Computed values

ordered Ba0.5Sr0.5AuP (P-3m1) by DFT (LDA) → computed band gap 0.0 eV
ordered MgSe0.2Te0.8 (I-4m2) by DFT-PBEsol → computed band gap 2.2 eV
Be3HgSe3Te (P3m1) by mTASK → computed band gap 0.0 eV
Sc2RuNi (P4/mmm), at 20 GPa by hybrid DFT (HSE06) → computed band gap 0.0 eV
AlCuSe2 (P4_2/m), +0.75% (001) biaxial strain by r²SCANh → computed band gap 3.5 eV; vs observed: unstrained AlCuSe2 (chalcopyrite, I-42d): band gap 2.67 eV
chalcopyrite InCuTe2, [110], [001] shear strain component = +3.6% by DFT-PBEsol (remark: doubtful: the gap is so narrow that the bands may be crossed or inverted) → computed band gap 0.0 eV; vs observed: unstrained InCuTe2 (I-42d): band gap 1.0 eV
wolframite-type MgWO4 (P2/c) by DFT (r2SCAN) → computed band gap 3.8 eV; vs observed: band gap 4.95 eV (77 K, excitation threshold of thermally stimulated luminescence)
GaLuTe3 (Cmc2_1) by DD-PBE0 → computed band gap 1.0 eV
YAl3N4 (I-42m), on the lattice of YGa3N4 by DFT-PBEsol → computed band gap 2.4 eV
B7N5P2 (I-4m2), under an applied pressure of 20 GPa by GFN1-xTB (tight binding) → computed band gap 2.5 eV
NbGaF6 (P312), +1.6% biaxial strain in the (0001) plane by HSE03 → computed band gap 3.9 eV
HfS (I4_1md) by hybrid DFT (HSE06) → computed band gap 0.3 eV